{"compound": "Be4RuGe", "space_group": "F-43m", "method": "r²SCAN", "V/N [Å³/atom]": 9.5}
{"compound": "TiSn3S4Se4", "space_group": "Pm", "method": "rev-vdW-DF2", "V/N [Å³/atom]": 24.1}
{"compound": "WP", "space_group": "P63/mmc, hexagonal", "experiment": "WP (Pnma): volume = 14.39 Å³/atom (diffraction)", "method": "MACE-MPA-0 (machine-learned potential)", "V/N [Å³/atom]": 14.5}
{"compound": "PbH3BrClF", "space_group": "Pnma, orthorhombic", "system": "at 2 GPa", "method": "r2SCAN+D3(BJ)", "V/N [Å³/atom]": 17.2}
{"compound": "Ruddlesden-Popper Sr2SnO4", "space_group": "I4/mmm", "system": "at 3 GPa", "method": "CHGNet 0.3.0 (machine-learned potential)", "V/N [Å³/atom]": 15.0}
{"compound": "Nb4TaHfB8", "space_group": "C2/m, monoclinic", "method": "PET-MAD-S 1.6 (machine-learned potential)", "V/N [Å³/atom]": 10.6}
{"compound": "Pt8Zr", "space_group": "I4/mmm, tetragonal", "method": "r²SCAN", "V/N [Å³/atom]": 15.8}
{"compound": "MgCaRb2Sb2", "space_group": "P-4m2, tetragonal", "system": "+0.5% axial strain in the [001] direction", "method": "HSE", "V/N [Å³/atom]": 37.6}
{"compound": "rhombohedral graphite (C)", "space_group": "R-3m", "experiment": "volume = 8.74 Å³/atom (diffraction)", "method": "DFT-LDA", "V/N [Å³/atom]": 8.6}
{"compound": "NiTi", "space_group": "R-3m, rhombohedral", "experiment": "NiTi (P21/m): volume = 13.64 Å³/atom (diffraction)", "method": "MEAM (force field)", "remark": "doubtful: it relaxed to a cell whose proportions differ from the given one's by over 8%", "V/N [Å³/atom]": 14.1}
{"compound": "PtTaS2Se2", "space_group": "P2/m, monoclinic", "system": "at 4 GPa", "method": "rev-vdW-DF2", "V/N [Å³/atom]": 19.3}
{"compound": "NiSi2", "space_group": "Fm-3m, cubic", "experiment": "volume = 13.17 Å³/atom (diffraction)", "method": "WC", "V/N [Å³/atom]": 13.2}